## Ag2CuAl in P2/m, #10
r²SCAN results
remark: doubtful
E_rel (reference: Cm ordering, 100% unlike pairs): 13.06 meV per atom

## GaInY2N4 in P2/m, #10
GGA-PBEsol results
remark: without LO-TO splitting
highest-frequency Γ mode without LO–TO splitting: 601 cm^-1

## CoNiGeSi in P21, +2% uniaxial strain along [010]
GGA-PBE results
mean density of states in a window of roughly ±0.2 eV centred on E_F: 0.461 states/eV per atom

## LiCaAlP2 in Pmmm, #47, (001) biaxial strain, ε = -2.25%
PET-MAD-S 1.6 (machine-learned potential) results
average volume per atom: 23.3 Å³/atom

## W5Mo2N7 in P-6m2, #187
r²SCAN results
average volume per atom: 10.2 Å³/atom

## HfNi3 in R-3m, #166
r²SCAN results
average volume per atom: 12.6 Å³/atom

## MgZnO2 in P3m1, #156
SevenNet-0 (machine-learned potential) results
G_VRH: 44.04 GPa
Young's modulus (Voigt–Reuss–Hill average): 118.1 GPa
total energy with respect to the Cmmm (form 1) structure: -31.56 meV per atom

## Mn2SeTe in P-6m2, -2.4% uniaxial strain along [0001]
GGA-PBEsol results
avg. transverse strain ε_T: 0.801 %

## yttrium indium oxide in R32, #155
AM05 results
average volume per atom: 13.6 Å³/atom
measured: YInO3 (P63cm): volume 13.86 Å³/atom (diffraction)

## NiNbSi2 in Pmmm
revPBE results
mean density of states in a window of roughly ±0.2 eV centred on E_F: 0.502 states/eV per atom
mean Fermi velocity ⟨v_F⟩: 4.215 10⁵ m/s

## SnPt3SSe7 in P3m1
GFN1-xTB (tight binding) results
average volume per atom: 18.6 Å³/atom

## vanadium disulfide, isolated sheet, under an in-plane biaxial strain of -1.2%
PW91 results
remark: doubtful
mean density of states in a window of roughly ±0.2 eV centred on E_F: 0.775 states/eV per atom
largest on-site spin moment: 0.093 μB